Computed values

* Mg3HgFe4P16O48 (space group P2): r2SCAN+U crystallographic density D_x 3.32 g/cm^3, E_compound − E_competing phases 12 meV atom⁻¹
* Ca₂SnO₄ (space group Pbam), Cᵢ: r2SCAN binding energy E_b of one inserted C atom -4.78 eV, relaxation volume Ω_rel of an interstitial carbon atom 18.4 Å3, net cell magnetic moment change ΔM for one added C atom 0.00 Bohr magnetons
* La₂₄MgTi₇O₄₈ (space group Cm): HSE06 volume per atom 16.0 Å3/atom
* Sc₁₆MgCo₂₄Ir₇ (space group C2/m): r2SCAN heat of formation -0.44 eV per atom
* Cu2TiS4 (space group Imma): r2SCAN heat of formation -0.77 eV per atom
* Bi₂₃Ge₂SbO₄₀ (space group P1): r2SCANh calculated E_g 3.53 eV
* Zr₇In₃N₂ (space group Cmmm), dilute-limit Ta incorporation: r2SCAN solution energy of Ta 0.03 eV, E_sol(Ta) at the solubility limit 0.03 eV, volume change per Ta solute atom 1.0 Å3
* Y2ZrO5 (space group Cmcm): HSE06 calculated smallest direct gap 5.94 eV
* Ca2AlCrO5 (space group Ima2), neutral O vacancy: r2SCAN total magnetic moment change ΔM upon vacancy formation 0.00 Bohr magnetons
* B2 NdZn: r2SCAN crystallographic density D_x 7.05 g/cm^3, E_compound − E_competing phases -16 meV atom⁻¹, density of states at the Fermi energy 1.04 per eV per atom
* SrGa₂(101̄2) (space group P6/mmm): r2SCAN+rVV10 vacuum work function 3.20 eV
* CaAg₂ (space group Imma): r2SCAN bulk modulus B_0 56 GPa
* Pd₂AuBi (space group Fm3̄m): r2SCAN+rVV10 crystallographic density D_x 14.33 g/cm^3, E_compound − E_competing phases 19 meV atom⁻¹, cohesive energy (E_coh) 4.02 eV per atom, density of states at the Fermi energy 0.32 per eV per atom
* In₂Ge₂O₇ (space group Fd3̄m): DD-RSH-CAM calculated band gap energy E_g from DD-RSH-CAM 4.21 eV [expt.: In2Ge2O7 (C2/m): band gap = 4.43 eV]
* ZnMnGeO₄ (space group Pnma): r2SCAN+U+rVV10 site magnetic moment (max.) 4.22 Bohr magnetons, J_s 0.00 T, min(E_non-FM) − E_FM -16 meV per magnetic atom
* BaMn2O3 (space group Immm): r2SCAN volume per atom 14.0 Å3/atom [expt.: volume = 14.23 Å³/atom (diffraction)]